Task: estimate the DFT-r2SCAN result for Cu4PbSiS4Se2 in Cm.
Answer: electronic density of states near the Fermi level (within about 0.4 eV) 0.320 states/eV per atom

Task: estimate the DFT-PBEsol result for monoclinic ScBi3V2O9 in C2/m.
Answer: electronic density of states near the Fermi level (within about 0.4 eV) 0.434 states/eV per atom, spin polarization near EF 25.15 % and maximum atom-resolved spin moment 0.563 μ_B

Task: estimate the DFT-PBEsol result for Pt5Cu2Al7 in Cmmm (-2.4% biaxial strain in the (001) plane).
Answer: electronic density of states near the Fermi level (within about 0.4 eV) 0.257 states/eV per atom and average in-plane stress (σxx + σyy)/2 (tensile > 0) -3.846 GPa

Q: What does DFT (LDA) give for FeCo9Pd2 in P3m1?
A: The electronic density of states near the Fermi level (within about 0.4 eV) is 1.172 states/eV per atom, the spin polarization near EF is -32.73 % and the maximum atom-resolved spin moment is 2.434 μ_B.

Task: estimate the DFT-PBEsol result for NiBi2O6 in Pnnm.
Answer: electronic density of states near the Fermi level (within about 0.4 eV) 0.304 states/eV per atom

Q: What does DFT-r2SCAN give for tetragonal RbK2P in P4/mmm (P4/mmm ordered phase, 33% dissimilar pairs)?
A: The electronic density of states near the Fermi level (within about 0.4 eV) is 0.689 states/eV per atom and the total energy with respect to the Fm-3m-ordered phase is 321.4 meV atom⁻¹.

Q: What does DFT-PBEsol give for tetragonal LuAu2O4 in I41/a (remark: doubtful: the cells may be in different spin or electronic states, so their differences needn't come from the stated change)?
A: The electronic density of states near the Fermi level (within about 0.4 eV) is 0.534 states/eV per atom.

Q: What does r²SCAN+rVV10 give for tetragonal CrN in I4/mmm (biaxial ε∥ = +2%, (110) plane)?
A: The electronic density of states near the Fermi level (within about 0.4 eV) is 0.133 states/eV per atom and the maximum atom-resolved spin moment is 2.695 μ_B.
In experiments on unstrained CrN (orthorhombic antiferromagnetic, Pnma), the ordered moment is 2.36 μB (for Cr, neutron diffraction).

Task: estimate the r²SCAN+rVV10 result for trigonal HfZr4Se5Te5 in P3m1.
Answer: electronic density of states near the Fermi level (within about 0.4 eV) 0.224 states/eV per atom

Task: estimate the DFT-r2SCAN result for tetragonal HfZrTi6Mn4 in I4/mmm (under an applied pressure of 15 GPa) (remark: doubtful: the average over energy may be far from the value at the Fermi level itself, and can even change the other way).
Answer: electronic density of states near the Fermi level (within about 0.4 eV) 1.034 states/eV per atom

Q: What does DFT-r2SCAN give for cubic Ni4CuSe8 in F-43m?
A: The electronic density of states near the Fermi level (within about 0.4 eV) is 0.559 states/eV per atom.

Task: estimate the LAK result for Au2Sn3Pb in P42/mcm (remark: doubtful: the k-mesh, or the interpolation on it, may be too coarse).
Answer: electronic density of states near the Fermi level (within about 0.4 eV) 0.516 states/eV per atom